1. La2Fe17 (space group R-3m): HSE06 hybrid DFT magnetic moment per atom 2.36 μB/atom
2. Mn2Rh3Ge (space group P-3m1): GGA-PBEsol magnetic moment per atom 1.49 μB/atom
3. Fe11Si (space group Cmmm), at 9 GPa: GGA-PBEsol magnetic moment per atom 1.84 μB/atom
4. CuMoO4 (space group Cmcm), +0.8% uniaxial strain along [100]: HSE03 magnetic moment per atom 0.17 μB/atom
5. Pb₂FeAsO₆ (space group Fm-3m, no. 225): HSE06 hybrid DFT (remark: not the ground state) magnetic moment per atom 0.50 μB/atom
6. MgFeIrSn (space group F-43m, no. 216): optB88-vdW magnetic moment per atom 0.53 μB/atom
7. Mn₆GaGe (space group P4/mmm, no. 123), biaxially strained by -1% in the (100) plane: GGA-PBEsol magnetic moment per atom 0.22 μB/atom
8. Hf₂TaVS₈ (space group P3m1, no. 156): vdW-DF2 magnetic moment per atom 0.09 μB/atom
9. Mg₆FeS₆O₂ (space group I4/mmm, no. 139): TM magnetic moment per atom 0.13 μB/atom
10. VNi₂Te₆ (space group C2/m, no. 12), at 6 GPa: BEEF-vdW magnetic moment per atom 0.18 μB/atom
11. Sc₂Fe₂CSn₂ (space group C2/m, no. 12), moments aligned ferromagnetically: r2SCAN meta-GGA magnetic moment per atom 0.77 μB/atom
12. Ba₆Ni₅O₁₅ (space group R32, no. 155): vdW-DF2 magnetic moment per atom 0.08 μB/atom
13. Fe₅Pb (space group Cmmm, no. 65): r2SCAN meta-GGA magnetic moment per atom 2.19 μB/atom
14. Sr2MnMoO6 (space group I4/m): vdW-DF-cx (remark: doubtful) magnetic moment per atom 0.17 μB/atom
15. Mn₃Pt (space group P-4m2, no. 115), biaxially strained by +1.5% in the (100) plane: GGA-PBEsol magnetic moment per atom 0.00 μB/atom
16. FePtCu (space group Imm2, no. 44), collinear up-up-down state: DFT-LDA magnetic moment per atom 0.33 μB/atom
17. Mn₂RuGa (space group P4/mmm, no. 123), at 8 GPa: SCAN magnetic moment per atom 0.00 μB/atom [observed: Mn2RuGa (C1b, F-43m): saturation moment per atom = 0.1 μB (cubic film)]
18. YFe₂Sn₂ (space group I4/mmm, no. 139): v2-sregTM magnetic moment per atom 1.05 μB/atom
19. C₂H₄N₂NiO₄ (space group P2₁/c, no. 14): PBEsol+SOC (remark: not the ground state) magnetic moment per atom 0.15 μB/atom
20. Ag2FeCuP2O8 (space group P-4): HSE06 hybrid DFT (remark: doubtful: it relaxed to a cell whose proportions differ from the given one's by over 8%) magnetic moment per atom 0.36 μB/atom
21. VSn₃S₇Se (space group P3m1, no. 156): HSE06 hybrid DFT magnetic moment per atom 0.08 μB/atom
22. UFe4Si4 (space group I4/m): HISS (remark: not the ground state) magnetic moment per atom 0.25 μB/atom
23. IrCo₂Ni₈ (space group C2/m, no. 12), -2% strain applied along the [010] axis: r2SCAN meta-GGA magnetic moment per atom 0.93 μB/atom
24. IrCo6Pt5 (space group Cmmm): GGA-PBEsol magnetic moment per atom 1.10 μB/atom
25. IrCo₅ (space group P-62m, no. 189): optB88-vdW+SOC magnetic moment per atom 1.24 μB/atom
26. BaVO3 (space group Pm-3m): SCAN magnetic moment per atom 0.20 μB/atom
27. TiCr2AlC2 (space group P63/mmc): GGA-PBEsol magnetic moment per atom 0.21 μB/atom
28. ZrTaV2O6 (space group R3): WC magnetic moment per atom 0.48 μB/atom
29. Cr2AlInSe6 (space group Cm), spins ferromagnetic: TM magnetic moment per atom 0.60 μB/atom
30. Ti₄CoS₈ (space group C2/m, no. 12): DFT-LDA magnetic moment per atom 0.05 μB/atom
31. Mn₂IrCo₂PdGa₂ (space group P-4m2, no. 115), at 2 GPa: optB86b-vdW magnetic moment per atom 1.13 μB/atom
32. FeCoPdNi (space group P2/m, no. 10), biaxially strained by -0.5% in the (001) plane: LAK magnetic moment per atom 1.47 μB/atom [observed: unstrained Fe0.25Co0.25Ni0.25Pd0.25 (alloy, Fm-3m): saturation moment per atom = 1.458 μB (50 K, isothermal magnetization curve)]